Simulation summary

With PBE, we obtain for GaAl2Sb3 in P3m1 a volume of 30.2 Å³/atom.
Calculations on hcp Ti with r2SCAN yield a volume of 17.3 Å³/atom. When it is measured, the volume is 17.66 Å³/atom (diffraction).
Calculations on BeSeO4 in I-4 with PBEsol yield a volume of 13.1 Å³/atom.
Calculations on PdCo in P-3m1 ((0001) in-plane biaxial strain of -1%) with PBE (remark: not the ground state) yield a volume of 13.2 Å³/atom.
Calculations on body-centered cubic Sn with r2SCAN yield a volume of 26.8 Å³/atom. In experiments on Sn (I41/amd), the volume is 27.06 Å³/atom (298 K, diffraction).
Calculations on MnFeNi6 in P4/mmm ((001) in-plane biaxial strain of +0.8%) with LDA yield a volume of 10.4 Å³/atom.
Calculations on TaNbGe in P3m1 with LDA yield a volume of 17.3 Å³/atom.
Calculations on CdZnSi2O6 in R3 (+1.5% biaxial strain in the (0001) plane) with PBEsol yield a volume of 10.0 Å³/atom.